Crystal, Space group, Case, experiment, Functional, Remark, Calculated band gap [eV]
ordered Cd0.8Zn0.2Te, I-4m2, -, "Cd0.8Zn0.2Te (alloy, F-43m): band gap = 1.57 eV (300 K, optical transmission cut-on)", LC-ωPBE, -, 6.19
IrB, P63/mmc, -, -, rev-vdW-DF2, -, 0.00
cadmium metastannate (CdSnO3), C2/m, -, CdSnO3 (perovskite): band gap = 3.0 eV, HSE06, -, 2.36
Ti3HfCN3, P4/mmm, -, -, WC, -, 0.00
Ca4PCl5, C2/m, -, -, LDA, -, 1.73
NiPbF6, R-3, -, -, PBEsol+DMFT, -, 3.00
Ti2Nb2C3N, Cmmm, -, -, BEEF-vdW, -, 0.00
Al2S2Se, Imm2, -, -, HISS, -, 2.49
Cu2InGaTe4, I-42m, -, "Cu2InGaTe4 (alloy, I-42d): band gap = 1.27 eV (film, optical absorption)", OFR2, -, 0.17
CaMgTe2, P4/mmm, -, -, LDA, doubtful: the gap is so narrow that the bands may be crossed or inverted, 0.07
CsRbSr2P2, P4mm, -, -, HSE06, -, 1.65
Br2ICl, C2/m, "under biaxial strain of +3% in the (001) plane, other dimensions fixed", -, rVV10, doubtful: it relaxed to a cell whose proportions differ from the given one's by over 8%, 0.94
Hf2PtSe3STe2, Cm, -, -, M05, -, 1.53
Cu2ZnSnSeTe3, Cm, biaxially strained by +1% in the (001) plane, -, AM05, -, 0.00
bismuth diselenide (BiSe2), Ibam, -, -, HSE06, -, 0.00
Mn2GaSi, P4/mmm, with the lattice vectors of Mn2AlSi, -, LDA+SOC, -, 0.00